DFT results

Within MACE-MPA-0 (machine-learned potential), CSi2O6 (C2) is found to have a G_VRH of 68.37 GPa, a VRH-averaged elastic modulus E of 163.5 GPa, a Voigt-Reuss-Hill Poisson ratio ν_VRH of 0.196, an isotropic aggregate VP of 8.000 km/s, a shear sound speed (polycrystalline) of 4.920 km/s and a θD from the mean sound velocity of 733.0 K. ZrMnAuIn (P4mm) was studied in DFT (PBE), where its a equals 3.461 Å, its unit cell dimension c equals 6.415 Å, its crystal density equals 9.897 g cm⁻³, its avg. NN distance rNN equals 2.886 Å, its shortest In–neighbor distance in the first coordination shell equals 2.930 Å and its longest In bond length in the first coordination shell equals 3.461 Å. Within GW (G0W0@PBEsol), Ge2Si (Imm2) (at 8 GPa) is found to have a calculated lowest direct bandgap of 1.425 eV. BaPbHf2O6 (Pmm2) (+0.8% uniaxial strain along [001]) was studied in DFT (PBEsol), where its elastic strain energy equals 0.598 meV/atom and its axial stress under uniaxial loading (tensile positive) equals 1.854 GPa. Experimentally, HgO (Pnma) has a band gap of 2.2 eV (at an unstated temperature). zinc-blende HgO was studied in PBE+D4, where its calculated band gap equals 0.00 eV. Within DFT (PBEsol), InGaAl2S6 (Cm) is found to have a calculated band gap of 1.22 eV. L10 NiZn (P4/mmm) (+1% biaxial strain in the (001) plane) was studied in WC, where its calculated band gap equals 0.00 eV. Within r²SCAN+D3(BJ), BiSb3Se3Te3 (R3m) (at 6 GPa) is found to have an atomic volume of 26.9 Å3/atom. As measured, unstrained GaLaO3 (R-3c) has a volume of 11.91 Å³/atom (diffraction). rhombohedral perovskite GaLaO3 (+2.4% biaxial strain in the (0001) plane) was studied in PET-MAD-S 1.6+D3(BJ) (machine-learned potential), where its atomic volume equals 12.0 Å3/atom. Within DFT (PBEsol), Ruddlesden-Popper Ba2SnO4 (I4/mmm) (remark: without LO-TO splitting) is found to have a highest phonon wavenumber at q = 0 (without LO–TO splitting) of 605 cm-1. Within PET-OMat-S (machine-learned potential), sudburyite (PdSb) (P63/mmc) (started as P63/mmc) is found to have a ΔEf of -0.42 eV/atom. LiLaPbP2 (Pmmm) was studied in MS2, where its average DOS within approximately ±0.2 eV of the Fermi level equals 0.268 states/eV per atom. Fe5CoB6 (Amm2) was studied in WC, where its net spin moment equals 0.55 μ_B/atom. BaIn2SiGe (I4mm) was studied in DFT (PBEsol), where its ΔEf equals -0.28 eV/atom. Within PET-OMat-S+D3(BJ) (machine-learned potential), HgZnS2 (P3m1) (remark: without LO-TO splitting) is found to have a highest phonon wavenumber at q = 0 (without LO–TO splitting) of 327 cm-1. SiGe (Ama2) (+1.6% uniaxial strain along [100]) was studied in PET-MAD-S 1.6 (machine-learned potential), where its lowest zone-centre optic mode frequency (negative when imaginary) equals 76.62 cm-1. Within Buckingham (force field), fluorite TiO2 is found to have a ΔE (vs. P42/nmc phase) of 28.08 meV/atom. Within rev-vdW-DF2, a two-dimensional structure of InS (+1.5% uniaxial strain in its plane, at right angles to a shortest lattice vector) is found to have an electron affinity χ of 5.03 eV. Within DFT-LDA, TaNb3As2Bi2 (Pmm2) (+3% uniaxial strain along [001]) is found to have an atomic volume of 19.9 Å3/atom. A two-dimensional structure of SnBrI (on the lattice of PbBrI) was studied in PW91, where its electron effective mass m* equals 0.30 mₑ. As measured, Fe0.5Ni0.5 (alloy, Fm-3m) has a saturation moment per atom of 1.69 μB (experimental value quoted from Swartzendruber et al.). FeNi (R-3m) was studied in DFT (PBE), where its net spin moment equals 1.61 μ_B/atom. Within MACE-MPA-0 (machine-learned potential), GeSiCSn (Pmn2_1) (-2% uniaxial strain along [001]) is found to have an atomic volume of 18.7 Å3/atom. rock-salt TiN (Fm-3m) (+0.8% uniaxial strain along [111]) was studied in PET-OMAD-S (machine-learned potential), where its elastic strain energy equals 0.659 meV/atom and its axial stress under uniaxial loading (tensile positive) equals 2.832 GPa. SnGeSeTe (R3m) was studied in DFT (PBEsol), where its calculated lowest direct bandgap equals 0.451 eV. Within SevenNet-0 (machine-learned potential), HfTa3C4 (Pm-3m) is found to have a lowest zone-centre optic mode frequency (negative when imaginary) of 62.95 cm-1. Within HSEsol, a sheet of Al6Se5S (+0.5% biaxial strain in its plane) is found to have a calculated lowest direct bandgap of 2.735 eV. Within optB88-vdW, a sheet of HfO2 is found to have an E_vac − E_VBM of 8.29 eV. Within r2SCAN meta-GGA, Li4MnF7 (F-43m) is found to have a largest on-site spin moment of 3.744 μ_B. Measurements on ZnTe (zinc blende, F-43m) find a highest zone-centre phonon of 177 cm⁻¹ (single crystal, 300 K, off-resonance Raman). Within Stillinger-Weber (force field), ZnTe (P6_3mc) (remark: without LO-TO splitting) is found to have a highest phonon wavenumber at q = 0 (without LO–TO splitting) of 280 cm-1. Within PET-OMat-S (machine-learned potential), GaAlNP (P3m1) (+1.5% shear strain between [11-20] and [1-100]) is found to have an elastic strain energy of 0.724 meV/atom and a shear stress of 0.978 GPa. Sn4Si4C5Ge3 (P3m1) (at 3 GPa) was studied in DFT-LDA, where its atomic volume equals 15.9 Å3/atom. GeC3O8 (C2) (+1% uniaxial strain along [100]) was studied in mBJ, where its mh* (harmonic average over directions) equals 2.708 mₑ.